## manganese aluminum boride MAB phase, under uniaxial strain of +2% in the [100] direction, other dimensions fixed
r²SCAN+rVV10 results
net moment: 0.19 μB per atom

## Y₄Fe₄BC₃ (I4mm)
DFT (LDA) results
density of states within about 0.4 eV of the Fermi level: 0.893 states/eV per atom

## HZO (HfZrO₄) (I4̄m2)
PET-MAD-S 1.6 (machine-learned potential) results
volume: 14.2 Å³ per atom

## RbFeTe₂ (C2/c)
DFT-HSE06 results
net moment: 0.00 μB per atom

## Y₁₀CuAu (I4/mmm), at the lattice parameters of La₁₀CuAu
DFT-PBEsol results
density of states within about 0.4 eV of the Fermi level: 1.555 states/eV per atom

## RbCeS₂ (R3̄m), -1.2% [11̄00] uniaxial strain
DFT-HSE06 results
volume: 29.9 Å³ per atom
observed: unstrained RbCeS2 (R-3m): volume = 29.77 Å³/atom (293 K, diffraction)

## In2Te2BrI (Cm)
optPBE-vdW results
theoretical smallest direct gap: 1.100 eV

## Mg₂SnGeO₆ (C2/m)
DFT-PBEsol results
static permittivity: 19.4

## TiSeTe (P6₃mc)
optB88-vdW results
density of states within about 0.2 eV of the Fermi level: 0.446 states/eV per atom

## Rh₂ZnSi₂ (P4/mbm)
HISS results
remark: doubtful: it relaxed to a cell whose proportions differ from the given one's by over 8%
density of states within about 0.2 eV of the Fermi level: 0.115 states/eV per atom

## Y₂ZrP₃ (I4/mmm)
TPSS results
remark: doubtful: it includes the strain energy of another functional's geometry
energy of formation: -1.62 eV per atom

## Mg₃CdO₄ (C2/m)
DFT (LDA) results
volume: 10.2 Å³ per atom